We ran DFT-PBEsol on Sr2LuBiO6 (space group C2/m) and found that its Debye temperature from elastic constants is 400.6 K.
We ran DFT-r2SCAN on orthorhombic Mo$_{9}$Ti$_{2}$Ta (space group Immm, No. 71) and found that its formation enthalpy is -0.12 eV/atom.
When tetragonal Ti$_{2}$ZrLuP$_{2}$ (space group I4mm, No. 107) is calculated with DFT-HSE06, the formation enthalpy is -1.24 eV/atom.
When rhombohedral InGdO$_{3}$ (space group R$\bar{3}$c, No. 167) is calculated with DFT-r2SCAN, the formation enthalpy is -2.67 eV/atom.
When monoclinic ZnSr$_{2}$Ge$_{3}$ (space group Cm, No. 8) is calculated with mBEEF (remark: doubtful: it includes the strain energy of another functional's geometry), the formation enthalpy is -0.40 eV/atom.
We ran DFT-HSE06 on tetragonal CuYP$_{2}$ (space group I$\bar{4}$m2, No. 119) and found that its mean atomic volume is 17.7 Å^3/atom. As measured, CuYP2 (Cmme) has a volume of 17.13 Å³/atom (diffraction).
When In3Al3P2Sb4 (space group P3m1) is calculated with DFT-r2SCAN, the formation enthalpy is -0.28 eV/atom.
When monoclinic BeMg$_{2}$S$_{3}$ (space group Cc, No. 9) (strained +4.5% in shear between [010] and [001]) is calculated with DFT-PBEsol, the lowest Γ-point phonon frequency excluding acoustic modes (imaginary reported as negative) is 90.11 cm^-1, the ⟨ε$_{∞}$⟩ is 4.609 and the static refractive index n(0) averaged over directions is 2.147.
We ran optB88-vdW on rhombohedral InPd$_{3}$Ca$_{2}$ (space group R$\bar{3}$m, No. 166) and found that its N(E) within ~0.2 eV of E$_{F}$ is 0.453 states/eV per atom.
When hexagonal InTi$_{4}$C$_{2}$As (space group P$\bar{6}$m2, No. 187) is calculated with HSE12s, the calculated band-gap energy is 0.00 eV.
When tetragonal Al$_{3}$CoPt$_{2}$ (space group P4/mmm, No. 123) (+1.5% [110] uniaxial strain, lateral dimensions fixed) is calculated with DFT-r2SCAN, the lowest Γ-point phonon frequency excluding acoustic modes (imaginary reported as negative) is 47.30 cm^-1.
When orthorhombic InSbSe$_{3}$ (space group Cmc2$_{1}$, No. 36) (uniaxially strained by +1.5% along [100]) is calculated with HSE06+D3(BJ), the calculated band-gap energy is 0.60 eV. Experimentally, unstrained InSbSe3 (Pnma) has a band gap of 0.92 eV (optical measurement).
When orthorhombic Zn$_{3}$CdTe$_{2}$S$_{2}$ (space group Amm2, No. 38) is calculated with PET-MAD-S 1.6 (machine-learned potential), the shear sound speed (polycrystalline) is 2.138 km/s and the Debye temperature from elastic constants is 242.5 K.
We ran DFT-r2SCAN on tetragonal LuNaKCsF$_{6}$ (space group I$\bar{4}$, No. 82) and found that its calculated band-gap energy is 6.63 eV.
When rhombohedral PbZnO$_{3}$ (space group R32, No. 155) is calculated with DFT-PBEsol (remark: without LO-TO splitting), the highest phonon wavenumber at q = 0 (without LO–TO splitting) is 553 cm^-1.
We ran DFT-PBEsol on orthorhombic W$_{5}$MoNb$_{6}$ (space group Imm2, No. 44) and found that its B$_{0}$ is 249 GPa.